{"formula": "Pd-Pt-Ni compound PdPt2Ni", "sg": "Pmmm, No. 47", "case": "-2.4% strain applied along the [010] axis", "xc": "DFT-PBE", "theoretical band gap [eV]": 0.00}
{"formula": "HgZn5Te6 (mercury zinc telluride)", "sg": "Cm, No. 8", "case": "biaxially strained by -1% in the (100) plane", "xc": "HSE06@PBE", "theoretical band gap [eV]": 1.67}
{"formula": "ordered Sn0.5Si0.5O2", "sg": "F-43m, No. 216", "xc": "DFT-PBEsol", "theoretical band gap [eV]": 2.96}
{"formula": "NbTaTi6Si8", "sg": "Pmm2", "xc": "DFT-PBEsol", "theoretical band gap [eV]": 0.00}
{"formula": "Pb2ZrTiO6 (lead zirconium titanium oxide)", "sg": "P4mm, No. 99", "case": "-1% strain applied along the [100] axis", "xc": "DFT-PBEsol", "theoretical band gap [eV]": 1.79}
{"formula": "LiAlHf2O6", "sg": "Pmm2", "case": "on the lattice of LiAlTi2O6", "xc": "DFT-HSE06", "theoretical band gap [eV]": 4.36}
{"formula": "tetragonal SiS2", "sg": "I-42d, No. 122", "xc": "GW (G0W0 from PBE)", "theoretical band gap [eV]": 4.62}
{"formula": "Bi2Pd", "sg": "I4/mmm", "case": "+2.4% biaxial strain in the (001) plane, other dimensions held", "experiment": "unstrained Bi2Pd (β, I4/mmm): band gap 0 eV (a metal, no gap)", "xc": "DFT-PBEsol", "theoretical band gap [eV]": 0.00}
{"formula": "CaO2 (calcium oxide)", "sg": "I4/mmm, No. 139", "xc": "GLLB-SC", "theoretical band gap [eV]": 5.37}
{"formula": "ordered CdSe0.4Te0.6", "sg": "I-4m2, No. 119", "case": "at p = 1 GPa", "experiment": "CdSe0.4Te0.6 (alloy) at ambient pressure: band gap 1.32 eV (minimum of gap versus composition)", "xc": "DFT-HSE06", "theoretical band gap [eV]": 1.32}
{"formula": "PdPt2Co3O6 (palladium platinum cobalt oxide)", "sg": "C2/m, No. 12", "xc": "r²SCAN+rVV10", "theoretical band gap [eV]": 0.00}
{"formula": "GeSi3C3Sn", "sg": "C2, No. 5", "case": "biaxially strained by +3% in the (001) plane", "xc": "PBEsol0", "theoretical band gap [eV]": 1.61}
{"formula": "Ag-Cu-Al compound Ag5Cu2Al5", "sg": "P3m1, No. 156", "case": "constrained to the Ag5Cu2In5 lattice", "xc": "rev-vdW-DF2", "theoretical band gap [eV]": 0.00}
{"formula": "AgNbO3 (silver niobium oxide)", "sg": "Cmcm, No. 63", "case": "+0.5% strain applied along the [001] axis", "experiment": "unstrained AgNbO3 (phase not stated): band gap 2.86 eV", "xc": "HSE06@PBE", "theoretical band gap [eV]": 2.88}
{"formula": "Ta2O5 (tantalum oxide)", "sg": "I4/mmm, No. 139", "case": "at p = 4 GPa", "experiment": "Ta2O5 (phase not stated) at ambient pressure: band gap 4.2 eV (300 K)", "xc": "DFT-PBEsol", "theoretical band gap [eV]": 1.66}
{"formula": "Zn2SeTe", "sg": "R3m", "case": "-2% biaxial strain in the (0001) plane", "experiment": "unstrained ZnSe0.5Te0.5 (alloy, F-43m): band gap 2.12 eV", "xc": "HSE06@PBE", "theoretical band gap [eV]": 1.25}
{"formula": "W2V2S7Te", "sg": "P3m1, No. 156", "xc": "PBE+D3(BJ)", "theoretical band gap [eV]": 0.00}
{"formula": "AlB3N3P", "sg": "Imm2, No. 44", "case": "at p = 4.5 GPa", "xc": "GFN1-xTB (tight binding)", "theoretical band gap [eV]": 1.78}
{"formula": "SnRuAs2", "sg": "R3m", "xc": "DFT-PBE", "theoretical band gap [eV]": 0.00}
{"formula": "Bi2BrICl4", "case": "atomically thin sheet", "xc": "RPBE", "theoretical band gap [eV]": 3.03}
{"formula": "galena (PbS)", "experiment": "band gap 0.41 eV (powder, diffuse reflectance)", "xc": "DFT-PBEsol", "theoretical band gap [eV]": 0.19}
{"formula": "TiGeO4", "sg": "Cmmm", "xc": "DFT-PBEsol", "theoretical band gap [eV]": 1.21}
{"formula": "Mg2PbSe2S", "sg": "Cmc21", "xc": "DFT-r2SCAN", "theoretical band gap [eV]": 2.48}
{"formula": "Ga2AlP2Sb", "sg": "I-4m2, No. 119", "xc": "GW (G0W0 from PBE)", "theoretical band gap [eV]": 1.13}
{"formula": "rock-salt YN", "sg": "Fm-3m", "experiment": "band gap 1.5 eV", "xc": "HSE03", "theoretical band gap [eV]": 0.88}
{"formula": "YInGa2Al2As6", "sg": "Cm, No. 8", "xc": "DFT (LDA)", "theoretical band gap [eV]": 0.62}
{"formula": "ordered Ge1.5Si1.5N4", "sg": "Pm, No. 6", "case": "biaxially strained by -2% in the (001) plane", "xc": "DFT-PBE", "theoretical band gap [eV]": 3.18}
{"formula": "ScGaAlInO6", "sg": "R3, No. 146", "case": "-0.75% strain applied along the [0001] axis", "xc": "DFT-PBEsol", "theoretical band gap [eV]": 3.34}
{"formula": "BaPbN2C2S2Cl2", "sg": "Pm, No. 6", "case": "-2.4% [010] uniaxial strain, lateral dimensions fixed", "xc": "DFT-PBEsol", "theoretical band gap [eV]": 2.83}
{"formula": "ordered Na0.5Li0.5C", "sg": "Imm2, No. 44", "case": "+3% (010) biaxial strain, out-of-plane dimension fixed", "xc": "B3LYP", "theoretical band gap [eV]": 5.29}
{"formula": "PbHfO2S", "sg": "Pmm2, No. 25", "case": "at p = 4 GPa", "xc": "HSE06@PBE", "theoretical band gap [eV]": 1.91}
{"formula": "W3VS7Se", "sg": "P3m1", "case": "+2.4% biaxial strain in the (0001) plane", "xc": "PBE+D3(BJ)", "theoretical band gap [eV]": 0.00}